Calculated properties

Crystal, Space group, System, Method, Remark, Result, expt.
CaPdIn₄, "Cmcm, orthorhombic", -, r2SCAN+rVV10, -, E_form -0.5 eV atom⁻¹, -
Ca₃Fe₂Zr₂SiO₁₂, "I4₁/acd, tetragonal", -, r2SCAN+U, -, K0 128 GPa, -
Gd₃CuO₆, "P1̄, triclinic", -, r2SCAN meta-GGA, -, mass density 7.85 g cm⁻³; formation energy with respect to competing phases 13 meV/atom; crystal binding energy relative to isolated atoms 6.27 eV atom⁻¹, -
ethenetetracarbonitrile, "P4₂/mnm, tetragonal", -, HSE06 hybrid DFT, -, magnetic moment per atom 0.0 μ_B/atom, -
MgNi₄O₈, "R3̄m, rhombohedral", temperature: 300, Boltzmann equation in the hybrid HSE06, -, mean frequency-normalised phonon linewidth at 300 K from HSE06 Boltzmann transport 0.71 %; HSE06 BTE fraction of phonon thermal conductivity arising from intermode tunneling at 300 K 1.11 %, -
tellurium disulfide, "R3̄m, rhombohedral", -, DD-r2SCANH with spin-orbit coupling, -, energy by which the lowest direct gap exceeds the band gap with the DD-r2SCANH functional 0.10 eV, -
mercury monoxide, "P6₃mc, hexagonal", -, r2SCAN meta-GGA, -, E_form -0.2 eV atom⁻¹, "HgO (montroydite, Pnma): formation enthalpy = -21.71 kcal/mol (red form)"
NaY(SeO₃)₂, "Pna2₁, orthorhombic", -, DD-r2SCANH with spin-orbit coupling, -, energy by which the lowest direct gap exceeds the band gap with the DD-r2SCANH functional 0.01 eV, -
Zn₂GeSiAs₄, "I4̄, tetragonal", -, phonons at Γ and the response to a field (r2SCAN), -, low-frequency dielectric constant used as input to AMSET 13.7; effective PO phonon energy ħω_PO 33 meV, -
Bi₂Ge₂S₅, "Pnma, orthorhombic", -, HSE06 hybrid DFT, -, computed lowest direct bandgap 1.66 eV, -
corundum-type gallium sesquioxide, -, -, "HSE06, of the electrons alone, at long wavelengths", -, birefringence 0.028; optical index n 1.959, "Ga2O3 (R-3c): refractive index = 2.01 (film, 269 nm, at 633 nm, spectroscopic ellipsometry)"
LaCoGe₂, "Cmcm, orthorhombic", -, r2SCAN meta-GGA, -, E_form -0.7 eV atom⁻¹, -
zinc blende magnesium selenide, "F4̄3m, cubic", -, DD-RSH-CAM with spin-orbit coupling, -, computed band gap 4.4 eV, band gap = 4.0 eV (zincblende)
Mn₇PdN₂, "P4/mmm, tetragonal", -, r2SCAN meta-GGA, the magnetic order is undecided, magnetic moment per atom 1.0 μ_B/atom, -
HgGa₂Se₂, "R3̄m, rhombohedral", -, r2SCAN+D4, -, K0 24 GPa, -
SrBiO₃, "P2₁/c, monoclinic", -, "HSE06, of the electrons alone, at long wavelengths", -, birefringence 0.051; optical index n 2.385, -
NaPd₄Tl₆, "I4̄2m, tetragonal", -, r2SCAN meta-GGA, -, magnetic moment per atom 0.0 μ_B/atom, -
TbRhSb, "Pnma, orthorhombic", -, r2SCAN meta-GGA, -, mass density 9.99 g cm⁻³; formation energy with respect to competing phases -54 meV/atom; total DOS at the Fermi energy 0.47 per eV per atom, -
Cr2SiO4, Fddd, -, Boltzmann equation in r2SCAN+U, -, wave-like tunneling fraction of the lattice thermal conductivity at 300 K from the Boltzmann transport equation with r2SCAN+U 3.44 %; mode-averaged phonon linewidth normalized by frequency at 300 K in r2SCAN with a Hubbard U correction 1.4 %, -
Co2ZnSi, P4/mmm, -, r2SCAN meta-GGA, -, mass density 8.05 g cm⁻³; formation energy with respect to competing phases -4 meV/atom; crystal binding energy relative to isolated atoms 4.17 eV atom⁻¹; total DOS at the Fermi energy 0.24 per eV per atom, -
ordered Mg₀.₇₅Cd₀.₂₅Te, "P4̄3m, cubic", -, TASK, -, computed direct–fundamental bandgap difference (TASK) 0.00 eV, -
LaRhSn, "P6̄2m, hexagonal", -, r2SCAN meta-GGA, -, "r2SCAN square-wire resistivity ρ (w = 8 nm, T = 300 K) 112.9 uOhm cm", -
Zr₉W₄Fe, "P6₃/mmc, hexagonal", -, r2SCAN meta-GGA, -, K0 130 GPa, -
Mg(ClO4)2, P21/c, -, r2SCAN+rVV10, -, magnetic moment per atom 0.0 μ_B/atom, -